DFT results

According to r²SCAN, phenakite (Be2SiO4) has a net spin moment of 0.0 Bohr magnetons per atom.
According to r²SCAN+rVV10, Mg5In2 (Ibam, orthorhombic) has a density of 3.67 g cm⁻³, a formation energy ΔE_cp relative to the most competing phases of 2 meV atom⁻¹, an E_coh of 2.17 eV per atom and a density of states at the Fermi level of 0.35 per eV per atom.
According to r²SCAN+rVV10, the (110) surface plane of Cd6GeTe8 (F-43m, cubic) has an ionization potential (IP) of 5.2 eV.
According to r²SCAN, ScNi3B2 (P6/mmm) has an enthalpy of formation of -0.5 eV per atom.
According to r²SCAN, KNb2Ni8Bi2 (I4/mmm, tetragonal) has an area-averaged γ of the equilibrium crystal shape (ECS) of 0.52 J/m2, a Wulff area ratio A_{hkl}/A_total for the dominant form of 71 %, a Wulff shape flatness of 4.55, an elongation of the equilibrium morphology of 1, a sphericity of the Wulff shape of 0.64 and a formation energy of a 5 nm nanoparticle of -0.105 eV per atom.
At the r²SCAN+rVV10 level, Ti6Re2Os3Hg5 (P-4m2, tetragonal) shows an enthalpy of formation of -0.4 eV per atom.
According to r²SCAN, the (0001) surface of NaSr15Ir8Ta8O48 (R3) has a γ_surf of 1.6 J/m2.
At the r²SCAN level, the (101) surface of RhSb (Pnma) shows a work function Φ of 4.8 eV.
At the r²SCAN level, the (001) surface of Ti4WB2HTe (I4/mcm) (another cut) shows a γ_surf of 1.3 J/m2.
At the r²SCAN+rVV10 level, LiHg2InS4 (I-4, tetragonal) shows a net spin moment of 0.0 Bohr magnetons per atom.
According to r²SCAN+rVV10, ordered Ga0.5Al0.5Sb (Pmn21, orthorhombic) has a V/N of 29 Å³/atom.
According to r²SCAN+rVV10, the (010) surface plane of Ba4InO (Cmcm, orthorhombic) has a work function Φ of 2.3 eV.
At the GGA-PBEsol level, Ni8C (C2/m, monoclinic) (remark: the magnetic order is undecided) shows a net spin moment of 0.4 Bohr magnetons per atom.
According to r²SCAN, the (10-10) surface plane of Ga3O3N (R-3m, rhombohedral) (remark: may be polar) has a γ_surf of 2.3 J/m2.
According to r²SCAN+rVV10, PrOs2 (Ama2, orthorhombic) has a density of 15.26 g cm⁻³, a formation energy ΔE_cp relative to the most competing phases of -13 meV atom⁻¹ and a density of states at the Fermi level of 0.78 per eV per atom.
At the r²SCAN+rVV10 level, the (10-14) surface plane of K2Mg5SnO8 (R-3m, rhombohedral) (remark: a learned potential puts a cut that couldn't be used 0.32 J/m² lower) shows an ionisation potential from a semi-local functional of 3.62 eV and a semilocal EA of 0.42 eV.
According to HSE, Rb4NaLa2TaO8 (Cmce) has a calculated band gap of 4.3 eV.
At the r²SCAN+U level, LiFeAsO3 (P1, triclinic) shows a V/N of 13 Å³/atom.
According to optB86b-vdW, NdCuO2 (R-3m, rhombohedral) has a V/N of 17 Å³/atom. As measured, it has a volume of 16.99 Å³/atom (diffraction).
At the HSE06+D3 level, (NH4)8IrO4(IO4)7 (P-4, tetragonal) shows a calculated band gap of 2.4 eV.
According to r²SCAN, MgMnAuTe6 (Pca21, orthorhombic) has a largest local moment of 4.32 Bohr magnetons, a saturation magnetization of 0.00 T, an absolute value of the spin polarization at E_F of 0.00 % and a FM stabilisation energy against the most favourable competing order of -22 meV per magnetic atom.
According to r²SCAN, SnV4O12 (R-3, rhombohedral) has an enthalpy of formation of -2.4 eV per atom.
According to r²SCAN, Hf29TiO32N18 (Cm, monoclinic) has an enthalpy of formation of -3.0 eV per atom.
According to r²SCAN, the (0001) surface plane of Tb4Zr2N5 (P-3m1, trigonal) has a γ_surf of 1.1 J/m2.